Calculated properties

lithium gallium selenide (LiGaSe<sub>2</sub>) (#160), (11-20) facet, 6.1 Å film; DFT-PBE; theoretical VBM–CBM gap: 1.5 eV [measured: bulk LiGaSe2 (Pna21): band gap 3.65 eV (single crystal, 298 K)]
PbS<sub>2</sub>Zn (#8); DFT-PBEsol; theoretical VBM–CBM gap: 1.0 eV
AlBP<sub>2</sub> (#160), (11-20) facet, 3.5 Å film; hybrid DFT (HSE06); theoretical VBM–CBM gap: 2.4 eV
Mg<sub>2</sub>SeTe (#115); r²SCAN+D3(BJ); theoretical VBM–CBM gap: 2.5 eV
MoSe<sub>4</sub>W (#59), freestanding sheet, 2 layers; optB88-vdW; theoretical VBM–CBM gap: 1.2 eV [measured: Mo0.5W0.5Se2 (monolayer, P63/mmc): optical gap 1.57 eV (monolayer, 300 K, photoluminescence)]
AlAs<sub>2</sub>Ga<sub>3</sub>N<sub>2</sub> (#42); revPBE+D3(BJ); theoretical VBM–CBM gap: 0.0 eV
InNaS<sub>2</sub> (#166), (11-20) facet, 5.7 Å film; HSE06@PBE; theoretical VBM–CBM gap: 2.4 eV [measured: bulk InNaS2 (R-3m): band gap 2.3 eV]
ZnSO4 (I-4), (100) surface, 10.0 Å film; HSE06@PBE; theoretical VBM–CBM gap: 6.2 eV
GeSi (#44), (010) facet, 6.5 Å film, hydrogen-capped; DFT-PBEsol; theoretical VBM–CBM gap: 0.7 eV [measured: Si0.5Ge0.5 (alloy, amorphous): optical gap 1.43 eV (film, hydrogenated a-Si,Ge:H, about 50 at.% Ge, magnetron sputtered, Tauc plot)]
GeSiW (#65), (010) facet, 11.9 Å film; DFT (r2SCAN); theoretical VBM–CBM gap: 0.0 eV
PdSe<sub>6</sub>Ta<sub>2</sub> (#12), freestanding sheet, 1 layer; r²SCAN+D3(BJ); theoretical VBM–CBM gap: 0.0 eV [measured: bulk PdSe6Ta2 (C2/m): band gap 0 eV (a metal, no gap)]
S<sub>4</sub>SnTi (#74), (110) facet, 10.2 Å film; DFT-PBEsol; theoretical VBM–CBM gap: 0.8 eV
Cu<sub>2</sub>InO<sub>4</sub>Sc (#12), (010) facet, 8.1 Å film; DFT-PBEsol; theoretical VBM–CBM gap: 0.8 eV
Al<sub>3</sub>InN<sub>4</sub> (#8); DFT-PBEsol; theoretical VBM–CBM gap: 2.2 eV
hafnium titanate (HfTiO<sub>4</sub>) (#12); HSE03; theoretical VBM–CBM gap: 4.1 eV [measured: HfTiO4 (orthorhombic, Pbcn): optical gap 3.42 eV (nanostructure, nanocrystalline sputtered film, allowed indirect transition, optical transmission)]
PdNiGe2 (Pmn21), (100) surface, 5.2 Å film; DFT (r2SCAN); theoretical VBM–CBM gap: 0.0 eV